{"formula": "SiGeAs2O", "sg": "P21", "xc": "PBE", "remark": "doubtful: it includes the strain energy of another functional's geometry", "ΔHf [eV atom⁻¹]": -0.51}
{"formula": "Li₂LuIn", "sg": "Fm3̄m", "case": "(110) slab, 9.6 Å slab", "xc": "PBE", "average DOS within approximately ±0.2 eV of the Fermi level [states/eV per atom]": 0.645}
{"formula": "SrPd₂As₂", "sg": "I4/mmm", "case": "neutral point defect V(Sr), 25 atoms/cell", "xc": "PBE", "remark": "doubtful: the cell's symmetry or starting geometry may have kept it from a lower structure", "average outward movement of the atoms coordinating the defect site [Å]": 0.008, "largest atomic shift in the host crystal [Å]": 0.028}
{"formula": "SrSe", "sg": "Fm-3m", "case": "neutral Sr vacancy, 32-atom cell", "xc": "LDA", "average outward movement of the atoms coordinating the defect site [Å]": 0.074, "largest atomic shift in the host crystal [Å]": 0.074}
{"formula": "tin monocarbide", "sg": "P6₃mc", "case": "neutral point defect Snᵢ, 36 atoms/cell", "xc": "HSE06@PBE", "calculated largest energy gap near the Fermi level [eV]": 0.986, "calculated E_LUMO − E_HOMO [eV]": 0.986}
{"formula": "Hg2ZnS2Se", "sg": "P3m1", "case": "(11-20) surface, 8.3 Å film", "xc": "LDA", "ionization potential [eV]": 5.91}
{"formula": "Pt2GeSi", "sg": "P21/m", "case": "(010) surface, 7.3 Å film", "xc": "r2SCAN", "γ_surf [J m-2]": 1.38}
{"formula": "Ag₅Cu₂Al₅", "sg": "P3m1", "case": "point defect Pb(Ag) (next to 6 Ag and 6 Al), doped with 20% lead", "xc": "r2SCAN", "average DOS within approximately ±0.4 eV of the Fermi level [states/eV per atom]": 0.347}
{"formula": "SnSi₃", "sg": "Pmn2₁", "xc": "PBEsol", "calculated E_LUMO − E_HOMO [eV]": 0.107}
{"formula": "corundum-type In2O3", "sg": "R-3c", "case": "(0001) surface, 14.6 Å film", "xc": "PBEsol", "average nearest-neighbor distance ⟨dNN⟩ [Å]": 2.093, "separation of the film's two opposite outermost atomic planes [Å]": 12.31, "shortest interatomic distance [Å]": 1.988}
{"formula": "LaRu₃SiSb", "sg": "P6̄m2", "xc": "PBEsol", "atomic volume [Å³ per atom]": 18.1}
{"formula": "sulvanite-type copper tantalum selenide", "sg": "P4̄3m", "case": "neutral point defect Cu(Ta), 32 atoms/cell", "xc": "PBE", "total magnetization of the cell [μB]": 2, "maximum local spin moment [μB]": 0.233}
{"formula": "Li₂La₂Ge₃", "sg": "Cmcm", "xc": "LDA", "remark": "doubtful: it includes the strain energy of another functional's geometry", "ΔHf [eV atom⁻¹]": -0.77}
{"formula": "beta-gallium monoselenide", "case": "ultrathin sheet, 4-layer", "xc": "PBE+D4", "calculated band gap Eg [eV]": 1.18, "measured": "GaSe (P63/mmc): band gap 2.3 eV (film, 3 layers, 77 K, scanning tunnelling spectroscopy)"}
{"formula": "SnSi₅C₄Ge₂", "sg": "P3m1", "case": "point defect Bi(Si) (site 4 of 5), site fraction 1/15", "xc": "PBEsol", "remark": "doubtful", "c lattice constant [Å]": 17.34}
{"formula": "In₃P₂Sb", "sg": "P3m1", "case": "(112̄0) slab, 6.5 Å slab", "xc": "HSE06", "conduction band minimum below the vacuum level [eV]": 4.37}
{"formula": "barium yttrium niobate", "sg": "Fm3̄m", "xc": "PBEsol", "atomic volume [Å³ per atom]": 14.9, "measured": "volume 14.99 Å³/atom (diffraction)"}
{"formula": "Sc₂GeHfO₇", "sg": "Cm", "xc": "HSEsol", "calculated smallest direct gap [eV]": 6.259}
{"formula": "CaMgRh₄O₈", "sg": "F4̄3m", "xc": "MACE-MPA-0 (machine-learned potential)", "atomic volume [Å³ per atom]": 12.3}
{"formula": "Li2ScAg2", "sg": "C2/m", "case": "neutral Sc vacancy, 30-atom cell, from the pure elements", "xc": "PET-OMat-S (machine-learned potential)", "ΔEf [eV]": 0.63}
{"formula": "BiSbS₃", "sg": "Cm", "case": "ultrathin sheet, thickness 1 layer", "xc": "r2SCAN+D3(BJ)", "average nearest-neighbor distance ⟨dNN⟩ [Å]": 2.530, "vertical distance between the top and bottom atoms [Å]": 6.694, "lattice parameter along the a axis [Å]": 3.839, "unit cell dimension b [Å]": 14.41}
{"formula": "cubic perovskite potassium trifluoronickelate", "sg": "Pm3̄m", "xc": "r2SCAN", "remark": "not the ground state", "calculated E_LUMO − E_HOMO [eV]": 2.544}
{"formula": "YAl₃O₆", "sg": "R3", "case": "point defect Ge(Al) (site 1 of 3), doped with 16.7% germanium", "xc": "mBJ", "total magnetization of the cell [μB]": 1, "maximum local spin moment [μB]": 0.455}
{"formula": "SrLa", "sg": "P6̄m2", "case": "(112̄0) slab, 15.4 Å slab", "xc": "PBEsol", "work function [eV]": 2.60}